DFT results

crystal  symmetry  case  theory  remark  result  measured
Cr$_6$ZnSi  P4/mmm  -  PET-OMat-S (machine-learned potential)  -  bulk modulus B$_0$ 112 GPa  -
NbRh$_2$  Fd$\bar{3}$m  -  MACE-MPA-0 (machine-learned potential)  -  heat of formation -0.21 eV atom⁻¹  -
PdNiSb  F-43m  on the lattice of AuNiSb  MS1  -  near-Fermi-level density of states (DOS, window half-width ≈ 0.2 eV) 0.678 states/eV per atom; average Fermi velocity 6.440 10⁵ m/s; largest atomic spin magnetic moment 0.000 μ_B  -
Ba$_2$YSbO$_6$  R$\bar{3}$  on the lattice of Ba2BiSbO6  GGA-PBEsol  -  computed VBM–CBM gap 3.44 eV  -
Ca$_2$SnTe$_3$  Immm  -2% uniaxial strain along [010]  GGA-PBEsol  -  atomic volume 30.9 Å³/atom  -
WMoS$_3$Se  P3m1  +2.4% uniaxial strain along [0001]  r2SCAN+D3(BJ)  -  mean lateral strain ε$_{lat}$ -0.071 %  -
CaLa$_2$Ga$_3$  P4/mmm  -  HSE  -  near-Fermi-level density of states (DOS, window half-width ≈ 0.2 eV) 0.576 states/eV per atom  -
MgHg$_5$S$_2$Te$_4$  P3m1  at 6 GPa  GGA-PBEsol  -  atomic volume 27.9 Å³/atom  -
TaVSn2  I4mm  at 1 GPa  HSE  -  computed VBM–CBM gap 0.00 eV  -
RbNa$_2$H$_3$  Immm  -  GGA-PBEsol  -  lowest zone-centre optic mode frequency (negative when imaginary) 74.05 cm-1; orientationally averaged electronic relative permittivity ε$_r$,∞ 3.099; static refractive index n(0) averaged over directions 1.760  -
FrAu3S2  P-3m1  -  GGA-PBEsol  -  Debye characteristic temperature from elastic data 87.08 K  -
Cd$_4$SSe$_2$Te  Amm2  -  Stillinger-Weber (force field)  without LO-TO splitting  highest-frequency Γ mode without LO–TO splitting 339 cm-1  -
Ba$_2$Mg  I4/mmm  -  r²SCAN  -  near-Fermi-level density of states (DOS, window half-width ≈ 0.2 eV) 1.104 states/eV per atom; average Fermi velocity 3.824 10⁵ m/s  -
SrSnS$_3$  Pnma  -  r²SCAN  -  atomic volume 23.9 Å³/atom  -
InGaS2Se  Cmc21  -2.25% uniaxial strain along [010], other dimensions held  evGW@r2SCAN  -  computed VBM–CBM gap 2.73 eV  -
BaSc$_2$HfO$_6$  R3  -  OFR2  -  average electron effective mass 1.87 m_e  -
AgCoZnGa  F$\bar{4}$3m  -  r²SCAN  -  net magnetic moment μ 0.38 μB per atom  -
Mg$_6$LaTi  P4/mmm  -  r²SCAN  not the ground state  near-Fermi-level density of states (DOS, window half-width ≈ 0.2 eV) 0.463 states/eV per atom; spin polarisation near the Fermi level 10.53 %  -
HfZr$_2$TiN$_4$  Pmm2  -  PET-OMat-S (machine-learned potential)  -  atomic volume 11.5 Å³/atom  -
Mg$_2$CuGaSe$_4$  I$\bar{4}$2m  -  GGA-PBEsol  -  Debye characteristic temperature from elastic data 248.7 K  -
MoPt$_2$  Immm  -0.5% uniaxial strain along [100]  r²SCAN  -  lowest zone-centre optic mode frequency (negative when imaginary) 108.3 cm-1  -
PbCdSn$_2$Se$_4$  P2/m  +0.8% biaxial strain in the (001) plane  r²SCAN  -  computed VBM–CBM gap 0.00 eV  -
HfZr$_2$S$_4$Se$_2$  Cm  -  HSE06+D3  -  highest Γ-point phonon frequency of the simulation cell 323.2 cm-1; mixing enthalpy with respect to P31m Hf$_3$S$_4$Se$_2$ and P31m Zr$_3$S$_4$Se$_2$ 0.523 meV per atom  -
CaWO$_4$  I4$_1$/a  -  r²SCAN  without LO-TO splitting  highest-frequency Γ mode without LO–TO splitting 925 cm-1  highest zone-centre phonon 911 cm⁻¹ (room-temperature Raman scattering)